Simulation summary

With PBEsol, we obtain for CaCuSe2 (P4/mmm, #123) a volume of 22 Å^3/atom.
Calculations on zinc telluride (R3m, #160) with RPBE yield a compression modulus of 35 GPa. Experimentally, ZnTe (F-43m) has a bulk modulus of 50.9 GPa.
With PBEsol, we obtain for LaY3O6 (R-3, #148) (R3 order with 12% unlike pairs) a configurational energy relative to the ordered R3 structure containing 50% unlike pairs of 7.820 meV atom⁻¹.
With GLLB-SC, we obtain for anti-La2O3-type Mg3Sb2 a calculated bandgap of 1.0 eV. In experiments on Mg3Sb2 (P-3m1), the band gap is 0.82 eV (0 K).
With MACE-MPA-0 (machine-learned potential), we obtain for VMn2Al (P42/mmc, #131) a formation enthalpy of -0.3 eV/atom.
Calculations on NbTaCSi (R3m, #160) with LDA yield a density of states within about 0.2 eV of the Fermi energy of 0.655 states/eV per atom and an average band velocity magnitude at EF of 5.074 10⁵ m/s.
With r2SCAN, we obtain for L21 MnFe2Al (on the lattice of MnFe2Si) a magnetization M of 1.4 μ_B/atom. Experiment gives unstrained MnFe2Al (Fm-3m) a saturation moment per atom of 0.3425 μB (2 K, spontaneous magnetization).
Calculations on InMgBiH6 (P3m1, #156) with PBEsol (remark: doubtful: the gap is so narrow that the bands may be crossed or inverted) yield a calculated minimum vertical band gap of 0.660 eV.
With PBEsol, we obtain for Ga3P2As (P3m1, #156) a volume of 21 Å^3/atom.
With r2SCAN, we obtain for LiV2O4 (Fd-3m) (-1.5% biaxial strain in the (001) plane) a volume of 10 Å^3/atom. When unstrained LiV2O4 (Fd-3m) is measured, the volume is 10.00 Å³/atom (295 K, diffraction).
With PBE, we obtain for HfTi3 (P4/mmm, #123) a density of states within about 0.2 eV of the Fermi energy of 1.794 states/eV per atom.
Calculations on AuAg2Cu3 (Fmm2, #42) with PBEsol (remark: doubtful) yield a density of states within about 0.2 eV of the Fermi energy of 0.267 states/eV per atom.